tetragonal AgNbF6 [P4_2/mcm, No. 132]
functional: HSE06 hybrid DFT
calculated band gap: 4.71 eV

orthorhombic HfAuSi [Pnma, No. 62]
functional: r2SCAN meta-GGA
calculated band gap: 0.00 eV

LaPdF6 [Fm-3m]
functional: HSE06 hybrid DFT
calculated band gap: 2.11 eV

monoclinic ordered Rb1.5K0.5AuSb [Pm, No. 6]
functional: r2SCAN+rVV10
calculated band gap: 1.28 eV

cubic antiperovskite Ca3GeO [Pm-3m]
functional: GW (G0W0 from HSE06)
calculated band gap: 0.90 eV
measured: Ca3GeO (Imma): optical gap 0.8 eV (from a Tauc plot for a direct gap, at room temperature, by diffuse reflectance, on a pressed powder)

monoclinic Ag3OF [P2_1/c, No. 14]
functional: HSE06 hybrid DFT
calculated band gap: 0.93 eV

orthorhombic NbCoGe [Pnma, No. 62]
functional: HSE06 hybrid DFT
calculated band gap: 0.00 eV

cubic Cs2CaSnCl6 [Fm-3m, No. 225]
functional: HSE06 hybrid DFT
calculated band gap: 4.46 eV

monoclinic Sr4Ti5Si4O22 [C2/m, No. 12]
functional: GW (G0W0 from r2SCAN)
calculated band gap: 4.50 eV

BaAg2GaF8 [P-1]
functional: HSE06 hybrid DFT
calculated band gap: 0.78 eV

Na2Y2ZrSe6 [C2/m]
functional: HSE06 hybrid DFT
calculated band gap: 2.10 eV

C8H28Cl8N4O2Sn [P-1]
functional: HSE06 hybrid DFT
calculated band gap: 4.52 eV

trigonal CsSrInBr6 [P312, No. 149]
functional: HSE06 hybrid DFT
calculated band gap: 4.09 eV

Nb2O5 [P212121]
functional: HSE06 hybrid DFT
calculated band gap: 4.58 eV
measured: Nb2O5 (phase not stated): band gap 3.41 eV

monoclinic Sc2Zr4Ga3C3 [C2/c, No. 15]
functional: r2SCAN meta-GGA
calculated band gap: 0.00 eV

Sr3MgCoO6 [C2/c]
functional: HSE06 hybrid DFT
calculated band gap: 3.06 eV

triclinic Ce(NH3)3Cl3 [P-1, No. 2]
functional: HSE06 hybrid DFT
calculated band gap: 4.77 eV

tetragonal Hf2MnPd9 [P4/mmm, No. 123]
functional: r2SCAN meta-GGA
calculated band gap: 0.00 eV

tetragonal Ba2RuO5 [P4/mmm, No. 123]
functional: HSE06 hybrid DFT
calculated band gap: 1.01 eV

monoclinic NiC2N2H4S4 [P2_1/c, No. 14]
functional: HSE06 hybrid DFT
calculated band gap: 3.23 eV

monoclinic Ba2CuMgFe2F14 [C2/c, No. 15]
functional: HSE06 hybrid DFT
calculated band gap: 4.61 eV

hexagonal Ca2Mg2NiAs3 [P6_3/mmc, No. 194]
functional: HSE06 hybrid DFT
calculated band gap: 0.00 eV

triclinic HgAl2TeSe3 [P1, No. 1]
functional: r2SCAN+rVV10
calculated band gap: 1.72 eV

monoclinic Cu3CdCl8 [C2/m, No. 12]
functional: HSE06 hybrid DFT
calculated band gap: 2.26 eV

triclinic C14H12MnN2O4S [P-1, No. 2]
functional: HSE06 hybrid DFT
calculated band gap: 3.03 eV

orthorhombic Pr4O4Se3 [Amm2, No. 38]
functional: HSE06 hybrid DFT
remark: 4f levels left out
calculated band gap: 2.23 eV
measured: band gap 1.87 eV (diffuse reflectance)

monoclinic AuTeCl [P2_1/c, No. 14]
functional: r2SCAN+rVV10
calculated band gap: 1.08 eV

Mn4Pd5Ag [Pmmm]
functional: r2SCAN meta-GGA
calculated band gap: 0.00 eV

CsKFeCl4 [P21]
functional: HSE06 hybrid DFT
calculated band gap: 3.63 eV

cubic Na14LiBa14N6 [Fm-3m, No. 225]
functional: r2SCAN meta-GGA
calculated band gap: 0.00 eV

tetragonal K2MgGeSe4 [I-42m, No. 121]
functional: HSE06 hybrid DFT
calculated band gap: 2.91 eV

Li2WO4 [R-3]
functional: HSE06 hybrid DFT
calculated band gap: 6.77 eV
measured: optical gap 3.5 eV (indirect-transition Tauc fit, Kubelka-Munk Tauc plot)